{"formula": "La2Pd2Sn", "sg": "#71", "xc": "r2SCAN meta-GGA", "V/N [Å³/atom]": 24.4}
{"formula": "CdSe2Zn", "sg": "#26", "xc": "SG4", "V/N [Å³/atom]": 25.2}
{"formula": "Ag2O3 (silver sesquioxide)", "sg": "#43", "xc": "DFT-LDA", "V/N [Å³/atom]": 11.9, "observed": "volume = 12.36 Å³/atom (diffraction)"}
{"formula": "SnGe", "sg": "F-43m", "case": "at 1.5 GPa", "xc": "WC", "V/N [Å³/atom]": 27.8}
{"formula": "GaNiRuSi", "sg": "#47", "xc": "PET-OMat-S (machine-learned potential)", "V/N [Å³/atom]": 12.7}
{"formula": "CdHg2Te3", "sg": "Cmc21", "xc": "SevenNet-l3i5 (machine-learned potential)", "V/N [Å³/atom]": 36.9}
{"formula": "Mg3O4Zn", "sg": "#221", "case": "external pressure of 15 GPa", "xc": "DFT (PBEsol)", "V/N [Å³/atom]": 8.8}
{"formula": "CuGa2La", "sg": "#166", "xc": "DFT (PBEsol)", "V/N [Å³/atom]": 20.2}